Computed values

| Formula | Space group | System | Theory | Formation energy from the elements [eV atom⁻¹] | experimental value |
|---|---|---|---|---|---|
| Ca$_2$CdBi$_2$ | Pnma, no. 62 | - | r2SCAN+rVV10 | -0.81 | - |
| Li$_2$Ta$_2$TeO$_9$ | R3c, no. 161 | - | r2SCAN meta-GGA | -2.38 | - |
| Cs$_5$GeBi$_2$As | Pnma, no. 62 | - | HSE06 hybrid DFT | -0.41 | - |
| β-BiFeO$_3$ | Pnma, no. 62 | - | r2SCAN+U | -1.51 | - |
| Ca$_4$ZrN$_3$ | P2$_1$/m, no. 11 | - | r2SCAN meta-GGA | -1.17 | - |
| Ag$_3$TaS$_4$ | I-42m, no. 121 | - | r2SCAN+rVV10 | -0.53 | - |
| Rb$_2$Te$_2$ | P-62m, no. 189 | - | r2SCAN+rVV10 | -1.00 | - |
| BiCuTe$_2$ | Pnma, no. 62 | - | r2SCAN+rVV10 | -0.14 | BiCuTe2 (phase not stated): formation enthalpy -61.3 kJ/mol (298 K, EMF) |
| Co$_4$B$_6$O$_{13}$ | I-43m, no. 217 | - | r2SCAN+U | -2.24 | - |
| In$_3$Sn$_3$Sb$_2$ | P-4m2, no. 115 | - | r2SCAN meta-GGA | -0.10 | - |
| MnIrP$_8$ | C2/c, no. 15 | - | DFT (PBEsol) | -0.47 | - |
| Sc$_8$N$_7$ | Fm-3m, no. 225 | - | r2SCAN meta-GGA | -2.04 | - |
| CoAl(BO$_3$)$_2$ | R-3, no. 148 | - | r2SCAN+U+rVV10 | -2.46 | - |
| Li$_3$NiIr$_5$Zn | Cm, no. 8 | - | DFT (PBEsol) | -0.13 | - |
| Ba2Ti2GeO8 | Cmm2 | - | r2SCAN meta-GGA | -3.00 | - |
| MnAlSi | P4/nmm, no. 129 | - | r2SCAN meta-GGA | -0.32 | - |
| NaLa$_3$O$_4$ | I4$_1$32, no. 214 | nonmagnetic calculation | r2SCAN meta-GGA | -2.91 | - |
| TiTeS | P3m1, no. 156 | - | r2SCAN+rVV10 | -1.19 | - |
| MgRhBi | Pnma, no. 62 | - | r2SCAN+rVV10 | -0.24 | - |
| CaCo6O12 | C2/m | - | r2SCAN+U | -1.25 | - |
| KNbTe2 | P63/mmc | - | r2SCAN+rVV10 | -0.80 | - |
| wurtzite-derived Mg$_2$SbN$_3$ | Cmc2$_1$, no. 36 | - | r2SCAN meta-GGA | -0.53 | - |
| cinnabar-type HgSe | - | - | r2SCAN meta-GGA | -0.26 | HgSe (cubic, F-43m): formation enthalpy -59 kJ/mol, or -0.306 eV/atom |
| Ba$_5$In$_2$Se$_8$ | Cmcm, no. 63 | - | r2SCAN+rVV10 | -1.78 | - |
| KBa$_2$SiO$_4$F | I4/mcm, no. 140 | - | r2SCAN meta-GGA | -3.15 | - |
| V3(O2)F13 | Pnma | - | r2SCAN+U+rVV10 | -2.54 | - |
| InSnO2 | I4/mmm | - | r2SCAN meta-GGA | -1.46 | - |
| AcOI | P4/nmm, no. 129 | - | r2SCAN+rVV10 | -3.11 | - |
| BiTe2 | C2/m | no spin | r2SCAN+rVV10 | -0.18 | - |
| SnF$_3$ | R-3, no. 148 | - | r2SCAN+rVV10 | -2.62 | - |
| NdRuO3 | Pnma | - | r2SCAN meta-GGA | -2.36 | - |
| orthorhombic SiS2 | Ibam | - | r2SCAN+rVV10 | -0.75 | formation enthalpy -250 kJ/mol (298 K, thermochemical tables) |